Calculated properties

At the DFT-PBEsol level, LaAuSb2 (P4/nmm) shows an atomic volume of 25.3 Å^3/atom. Measurements on LaAuSb2 (P4/nmm) find a volume of 25.66 Å³/atom (diffraction).

According to r2SCAN+rVV10, spinel cadmium indium oxide (Fd-3m) has an atomic volume of 13.8 Å^3/atom. When it is measured, the volume is 13.75 Å³/atom (diffraction).

At the PET-OMATPES (a learned potential that was trained on r2SCAN), at its own relaxed structure and not DFT's level, D8m Cr5Si3 shows an atomic volume of 11.5 Å^3/atom. In experiments on it, the volume is 12.18 Å³/atom (diffraction).

At the r2SCAN+D4 level, L12 LuPt3 (Pm-3m) shows an atomic volume of 16.5 Å^3/atom. As measured, it has a volume of 16.33 Å³/atom (diffraction).